crystal; symmetry; case; theory; remark; result; lab value
ordered W0.5Mo0.5SSe; P-6m2; Re_Mo center, 1 out of 4; PBE; -; "calculated largest spacing between adjacent energy levels near the Fermi level 0.333 eV; calculated gap between the highest occupied and lowest unoccupied levels 0.000 eV"; W0.5Mo0.5SSe (alloy, P63/mmc): optical gap = 1.74 eV (nanostructure, UV-Vis absorbance)
WLa2O6; R-3; (11-20) slab, film 9.6 angstroms in thickness; HSE06@PBE; -; calculated direct band gap 4.795 eV; -
Hf3SSe5; P3m1; neutral Se vacancy (site 3 of 5), 63-atom cell; PBE+D3(BJ); doubtful: the moment doesn't fit the electron count, so bands are partly filled on this k-mesh; "total magnetic moment per cell 0.577 μ_B; maximum spin magnetic moment on a single atom 0.038 μ_B"; -
antifluorite disodium oxide; -; Mg_Na center, 1 out of 32; PBE; -; substitutional energy -0.60 eV; -
cadmium(II) telluride (CdTe); -; (110) slab, film 13.8 angstroms in thickness; HSE06@PBE; -; calculated direct band gap 1.960 eV; bulk CdTe (zinc blende, F-43m): band gap = 1.5 eV
ordered In0.5Al0.5Sb; Cm; -; LDA; -; mean atomic volume 31.1 A^3/atom; -
Hf2Zr3S10; C2/m; sheet, 2 layers; r²SCAN; -; E_vac − E_CBM 5.26 eV; -
rock-salt lithium hydride; -; (001) slab, film 22.1 angstroms in thickness; PBE; -; specific surface energy 0.32 J/m^2; -
VMoS4; Pmmn; -; LDA; -; formation energy -1.14 eV per atom; -
ordered Ge0.125Si0.875; R3m; V_Si[0] center (site 3 of 7), silicon-rich, 32 atoms/cell; PET-MAD-S 1.6 (machine-learned potential); -; formation enthalpy 3.16 eV; -
GaIn5Te6; -; nanosheet; PBE; doubtful: it includes the strain energy of another functional's geometry; formation energy -0.34 eV per atom; -
MoTaS4; Pmmn; -; PBE; doubtful: it includes the strain energy of another functional's geometry; formation energy -0.95 eV per atom; -
fluorite-type strontium difluoride; -; (110) slab, film 10.2 angstroms in thickness; r²SCAN; -; specific surface energy 0.65 J/m^2; SrF2 (fluorite, Fm-3m): surface energy = 0.356 J/m² (controlled cleavage)
ordered Si0.5Ge2.5N4; Pm; -; WC; -; "calculated largest spacing between adjacent energy levels near the Fermi level 2.535 eV; calculated gap between the highest occupied and lowest unoccupied levels 2.535 eV"; -
Sn2Zn2Ba; -; (100) surface slab, ~7 Å thick; PBEsol; -; work function Φ 3.90 eV; -
face-centered cubic cobalt metal; -; (111) slab, film 10.2 angstroms in thickness; PBEsol; -; "density of electronic states g(E) within roughly 0.2 eV on either side of the Fermi level 1.168 states/eV per atom; DOS spin polarization near EF -73.47 %; maximum spin magnetic moment on a single atom 1.733 μ_B"; -
SnHfO4; Cmmm; N_O center (next to 1 Hf and 2 Sn), 1 out of 16; HSE06; doubtful; calculated largest spacing between adjacent energy levels near the Fermi level 2.986 eV; -
Bi3SbTe6; -; V_Te[0] center (site 5 of 6) in a sheet, 20-atom host supercell; PBE+D3; doubtful; ionisation energy 4.74 eV; -
ordered Cs0.75Rb0.25Cl; Im-3m; -; vdW-DF-cx; -; "vL (polycrystal) 3.201 km/s; shear sound speed (polycrystalline) 1.830 km/s; θD^el 191.1 K"; -
Ga2AlIn3Se6; -; nanosheet; PBE; doubtful: the cell and its end members may not have kept one structure; mixing enthalpy ΔH_mix with respect to InGaSe2 and InAlSe2 in the same 2D structure -2.889 meV atom⁻¹; -
ordered TaW0.5Mo0.5P2; Amm2; V_P[0] center (next to 1 Mo, 4 Ta and 1 W), 24-atom host supercell; PBE; -; density of electronic states g(E) within roughly 0.4 eV on either side of the Fermi level 0.453 states/eV per atom; -
orthorhombic OsB2; Pmmn; (100) surface, 7.2 Å film; PET-MAD-S 1.6 (machine-learned potential); -; specific surface energy 2.74 J/m^2; -
Ga2InPt3La3; Amm2; -; PBEsol; -; "density of electronic states g(E) within roughly 0.4 eV on either side of the Fermi level 0.624 states/eV per atom; ΔE_mix vs. P-62m LaPtIn and P-62m LaPtGa 3.796 meV atom⁻¹"; -
rutile iridium dioxide; -; (001) slab, film 7.9 angstroms in thickness; PBEsol; -; "mean distance to the closest neighbouring atom 1.925 angstrom; film thickness t from the outermost nuclear positions 6.345 angstrom; closest atom–atom distance 1.891 angstrom"; -